DFT results

vdW-DF-C09 predicts that rhombohedral AlBNSb (R3m, no. 160) has a density of states within about 0.2 eV of the Fermi level of 0.136 states/eV per atom. GGA-PBEsol gives rhombohedral GaY₃O₆ (R3, no. 146) a mean electron effective mass of 0.44 electron masses. vdW-DF-cx predicts that triclinic Fe₂SrP₄O₁₄ (P1̄, no. 2) (+3% biaxial strain in the (001) plane, other dimensions held) (remark: not the ground state) has a largest spin moment on one atom of 4.093 μB. GGA-PBEsol gives orthorhombic Ag₅SbS₄ (Cmc2₁, no. 36) (-2% biaxial strain in the (010) plane) an energy relative to the unstrained cell of 1.408 meV/atom and a mean in-plane stress, positive in tension of -0.529 GPa. GW (G0W0@PBE) predicts that wurtzite InP (P63mc) has a computed band gap of 0.98 eV. Measurements on InP (P63mc) find a band gap of 1.42 eV (nanostructure, 300 K, photoluminescence). SevenNet-l3i5 (machine-learned potential) predicts that Pb5Bi (R32) (remark: without LO-TO splitting) has a highest zone-center phonon frequency of 45 cm⁻¹. SevenNet-0 (machine-learned potential) predicts that cubic PbMg₃F₈ (Pm3̄m, no. 221) (remark: without LO-TO splitting) has a highest zone-center phonon frequency of 461 cm⁻¹. r²SCAN gives tetragonal FeAl₃Co₄ (P4/mmm, no. 123) (remark: doubtful: it includes the strain energy of another functional's geometry) a formation energy of -0.45 eV per atom. MACE-MPA-0 (machine-learned potential) gives antiperovskite AlSc₃N a volume of 17.1 Å³ per atom. GGA-PBEsol predicts that Nb2CO (R-3m) (+2% uniaxial strain along [1-100]) has a lattice constant c of 15.51 Å, a density of 7.867 g/cm³, a mean distance to the nearest neighbour of 2.189 Å, a shortest distance from Nb to its first shell of neighbours of 2.136 Å, a longest distance from Nb to its first shell of neighbours of 2.374 Å and a mean transverse strain of -0.670 %. GGA-PBE gives Ag (Fm-3m) a volume of 17.8 Å³ per atom. In the lab, Ag (Fm-3m) shows a volume of 16.87 Å³/atom (diffraction). r²SCAN0 predicts that orthorhombic perovskite TiBaO₃ (+3% uniaxial strain along [010], other dimensions held) has a computed smallest direct gap of 5.330 eV. In the lab, unstrained TiBaO3 (P4mm) shows a smallest direct gap of 3.05 eV (298 K, optical absorption). GGA-PBEsol gives cubic GaSb₃N₄ (P4̄3m, no. 215) a density of states within about 0.2 eV of the Fermi level of 0.437 states/eV per atom. GGA-PBE gives orthorhombic ordered Mg₀.₅Zn₀.₅Se (Pmc2₁, no. 26) a bulk modulus of 50 GPa. r²SCAN gives monoclinic V₂In₂O₃S₃ (C2, no. 5) (spins ferromagnetic) a computed band gap of 0.00 eV. rev-vdW-DF2 gives trigonal AlGa₃N₃Sb (P3m1, no. 156) (+2% biaxial strain in the (0001) plane) a strain normal to the (0001) plane of -0.561 %. PBE+D3(BJ) gives rhombohedral GeSc₂Se₂Te₂ (R3̄m, no. 166) (at 1 GPa) a change in volume of -3.580 %. GGA-PBE predicts that Rb2RuF6 (P-3m1) has a density of states within about 0.2 eV of the Fermi level of 0.739 states/eV per atom, a spin polarisation near the Fermi level of -100 % and a largest spin moment on one atom of 1.149 μB. GGA-PBEsol gives hexagonal Cu₅Ni₄Co (P6̄m2, no. 187) (at 10 GPa) a net magnetic moment of 0.16 μB per atom. GGA-PBEsol gives GaB3P4 (Cm) a computed band gap of 0.26 eV. GGA-PBEsol predicts that trigonal InCdCuO₃ (P3m1, no. 156) (at 15 GPa) has a density of states within about 0.2 eV of the Fermi level of 0.277 states/eV per atom. GGA-PBEsol predicts that D023 Al₃Zr has a formation energy of -0.51 eV per atom. When Al3Zr (I4/mmm) is measured, the formation enthalpy is -206.4 kJ/mol (D023 tetragonal (tI16), 298 K, solution calorimetry in liquid Al). GGA-PBE gives PtAgCuAl (F-43m) a formation energy of -0.29 eV per atom. GGA-PBEsol gives HfSiO4 (I41/a) (on the lattice of HfGeO4) a lowest optical phonon at the zone centre (negative if imaginary) of 131.8 cm⁻¹.